Calculated properties

Q: What does GGA-PBEsol give for SbAsP6 in #146?
A: The elastic stiffness coefficient c33 is 40.55 GPa, the elastic stiffness coefficient c44 is 39.42 GPa, the maximum zone-centre phonon frequency ω_max of the modelled cell is 398.5 1/cm, the ΔE_mix vs. R3 AsP3 and R3 SbP3 is 9.903 meV/atom, the νH is 0.311 and the longitudinal sound velocity vl (polycrystalline) is 4.026 km/s.

Q: What does HSE give for WNbTa2C3 in #160?
A: The calculated energy gap is 0.00 eV.

Q: What does r²SCAN give for fluorite CaF2 (+0.75% uniaxial strain along [110])?
A: The lowest zone-centre optic mode frequency (negative when imaginary) is 254.8 1/cm, the average κL at 300 K is 10.50 W m⁻¹ K⁻¹ and the isotopically pure lattice thermal conductivity κ_pure at 300 K, averaged over x, y and z is 10.56 W m⁻¹ K⁻¹.
Measurements on unstrained CaF2 (Fm-3m) find a thermal conductivity of 10.1 W/(m K) (300 K).

Task: estimate the evGW@r2SCAN result for KIrS2 in R3m.
Answer: calculated Eg (direct) 2.426 eV

Q: What does r²SCAN give for Ba2Pb3SnS6 in C2 (remark: doubtful)?
A: The reciprocal of the direction-averaged inverse hole effective mass is 0.488 m0.

Q: What does GGA-PBEsol give for wurtzite MgSe (-1.5% biaxial strain in the (10-10) plane)?
A: The calculated energy gap is 2.51 eV.
Experiment gives unstrained MgSe (zinc blende, F-43m) a band gap of 4.05 eV (300 K).

Task: estimate the GGA-PBEsol result for Al3P2Sb in I-4m2 (on the lattice of Al3P2As).
Answer: average nearest-neighbor distance ⟨dNN⟩ 2.368 Å and mean bond length between the Sb site and its 4 nearest neighbours 2.539 Å

Q: What does GGA-PBEsol give for IrRh2V in #123?
A: The density of electronic states g(E) within roughly 0.2 eV on either side of the Fermi level is 0.555 states/eV per atom, the average Fermi velocity is 4.947 10⁵ m/s, the GH is 196.6 GPa, the VRH-averaged elastic modulus E is 487.0 GPa, the elastic stiffness coefficient c11 is 495.6 GPa and the elastic stiffness coefficient c12 is 225.0 GPa.

Task: estimate the r2SCAN+SOC result for TiBaP2 in #166.
Answer: V/N 22.8 Å3/atom

Q: What does r²SCAN give for ScHfZr2N in P4/mmm?
A: The ρλ figure of merit for c-axis transport is 18.66 10⁻¹⁶ Ω m².

Task: estimate the r²SCAN result for AlGa3N4 in Cm.
Answer: calculated density 5.429 g/cm^3, average nearest-neighbor distance ⟨dNN⟩ 1.919 Å, unit-cell parameter a 11.66 Å, length of lattice vector b 3.167 Å, c 5.483 Å and β (conventional cell) 118.0 degrees

Q: What does GGA-PBEsol give for GaCdZnNaO4 in #82 (remark: doubtful)?
A: The relative permittivity εr (electronic contribution, averaged over directions) is 4.376 and the static refractive index n(0) averaged over directions is 2.092.

Q: What does r²SCAN give for TiSi4C5 in #44?
A: The calculated Eg (direct) is 1.533 eV.

Task: estimate the GGA-PBEsol result for W2NbSi6 in #21.
Answer: lowest zone-centre optic mode frequency (negative when imaginary) 148.8 1/cm, dimensionless electron–phonon coupling λel-ph 0.257 and electron MFP at 300 K 8.841 nm

Task: estimate the r²SCAN result for VTiTa4N6 in #174.
Answer: calculated density 11.57 g/cm^3, average nearest-neighbor distance ⟨dNN⟩ 2.056 Å, unit-cell parameter a 5.137 Å, c 5.691 Å and mean bond length between the Ti site and its 6 nearest neighbours 2.147 Å

Q: What does PBEsol+U give for tetragonal copper nitroprusside (CuFeC5N6O) (+1.2% biaxial strain in the (001) plane)?
A: The net magnetization is 0.07 μB/atom.

Q: What does HSEsol give for Rh3Pd3Zn3InGa2 in Cmm2?
A: The V/N is 13.9 Å3/atom.

Q: What does GGA-PBEsol give for Sc4ZnCdO8 in #216?
A: The B0 is 157 GPa.

Q: What does LDA give for MgGeSe2 in #166?
A: The calculated Eg (direct) is 0.934 eV.

Q: What does PET-OMAD-S (machine-learned potential) give for InIrOsTi in #216?
A: The longitudinal sound velocity vl (polycrystalline) is 4.942 km/s, the transverse elastic wave velocity in the polycrystal is 2.603 km/s and the Debye temperature ΘD from the average sound velocity is 348.1 K.

Task: estimate the GGA-PBEsol result for SiTiN2O in #107 (remark: doubtful).
Answer: electron effective mass 0.94 m0

Task: estimate the GGA-PBEsol result for GdPt5Al2 in I4/mmm.
Answer: transverse elastic wave velocity in the polycrystal 2.146 km/s and Debye temperature ΘD from the average sound velocity 286.6 K

Q: What does HSE give for KPbTlBr6 in P312?
A: The calculated energy gap is 2.29 eV.

Q: What does r²SCAN give for MoAs2 in #12 (started as C2)?
A: The B0 is 150 GPa.

Task: estimate the GGA-PBEsol result for Cu4ZrHf in #216.
Answer: formation energy per atom -0.08 eV per atom

Task: estimate the r2SCAN+D3(BJ)-ATM result for VTa3Zn6O16 in #8.
Answer: formation energy per atom -2.29 eV per atom

Q: What does PET-OMat-S (machine-learned potential) give for MoO2 in P42/mnm (on the lattice of VO2) (remark: doubtful: it relaxed to a cell whose proportions differ from the given one's by over 8%)?
A: The lowest zone-centre optic mode frequency (negative when imaginary) is -83.33 1/cm.

Q: What does GGA-PBEsol give for PbBaS2 in #6 (remark: doubtful)?
A: The relative permittivity εr (electronic contribution, averaged over directions) is 8.467, the average κL at 300 K is 1.709 W m⁻¹ K⁻¹, the isotopically pure lattice thermal conductivity κ_pure at 300 K, averaged over x, y and z is 1.714 W m⁻¹ K⁻¹ and the static refractive index n(0) averaged over directions is 2.910.

Q: What does LDA give for Al3GaAsSb3 in #160 (+3% uniaxial strain along [1-100], other dimensions held)?
A: The calculated energy gap is 0.00 eV.

Task: estimate the AM05 result for ZnAgAl in #187 (on the lattice of MgAgZn).
Answer: density of electronic states g(E) within roughly 0.2 eV on either side of the Fermi level 0.338 states/eV per atom and average Fermi velocity 9.173 10⁵ m/s

Task: estimate the GGA-PBEsol result for AgCuGe2N2O2 in #6.
Answer: electron effective mass 0.48 m0

Task: estimate the GGA-PBEsol result for α-Bi (remark: without LO-TO splitting).
Answer: highest optical phonon frequency at Γ 97 1/cm
Experimentally, it has a highest zone-centre phonon of 98 cm⁻¹ (rhombohedral (A7), Raman).